Simulation summary

SnSr2I6 in R-3m by r2SCAN+rVV10 -> formation energy -1.72 eV/atom
Ni3Pt2Pd3 in R3m, at 4 gigapascals by DFT-r2SCAN -> net magnetic moment 0.53 μB/atom
Pd2Au5W in Fmmm by DFT-PBEsol -> density of states within about 0.2 eV of the Fermi level 0.696 states/eV per atom
BiSb5S2Te7 in Cm by r2SCAN+D3(BJ) -> hole mass (harmonic mean over directions) 0.282 m_e
Ga4CuMnSc2 in Amm2 by DFT-r2SCAN -> net magnetic moment 0.36 μB/atom
SnZnCuAgTe4 in Ama2 by PET-OMAD-S (machine-learned potential) -> shear modulus (Hill average) 14.32 GPa, Young's modulus (Hill average) 38.94 GPa, highest zone-centre vibration of the computed cell 196.3 cm⁻¹, energy relative to the I-4 order 21.47 meV/atom, Poisson's ratio (Hill average) 0.360, longitudinal speed of sound in a polycrystal 3.287 km/s
MoTe2 in P21/m, at 0.5 GPa by r2SCAN+D3(BJ) -> lattice constant a 6.321 Å, lattice constant b 3.494 Å, lattice constant c 13.77 Å, density 7.684 g/cm³, mean distance to the nearest neighbour 2.730 Å, shortest distance from Te to its first shell of neighbours 2.695 Å; vs measured: MoTe2 (1T' monoclinic, P21/m): a = 6.339, b = 3.466, c = 13.844 Å (X-ray diffraction, on the paper's own axes); MoTe2 (β, monoclinic, P21/m) at ambient pressure: density 7.67 g/cm³
ZrCaSiGeO7 in P1, (001) biaxial strain, ε = -0.8% by SG4 -> volume 12.8 Å³/atom
BiNa2SbO4 in C2 by DFT-r2SCAN -> mean distance from the Na site to its 6 nearest neighbours 2.570 Å
YCuO3 in R-3c, +1.6% biaxial strain in the (0001) plane, other dimensions held by MS-PBEl -> density of states within about 0.2 eV of the Fermi level 0.245 states/eV per atom
MoW3Te8 in P-1 by HSE06+D3(BJ) -> calculated band gap 0.00 eV
ordered CaZr0.5Ti0.5N2 in P4mm by DFT-PBEsol -> volume 14.4 Å³/atom
AlMoNbC in P-3m1 by DFT-HSE06 -> calculated band gap 0.00 eV
CoCu in Pm-3m by DFT-PBEsol -> formation energy 0.27 eV/atom
ordered Sn0.4Ge0.6S0.2Se0.8 in R3m, (10-10) biaxial strain, ε = -1.2% by DFT-HSE06 -> volume 24.1 Å³/atom
VOBr3 in Aem2 by DD-RSH-CAM -> calculated smallest direct gap 4.498 eV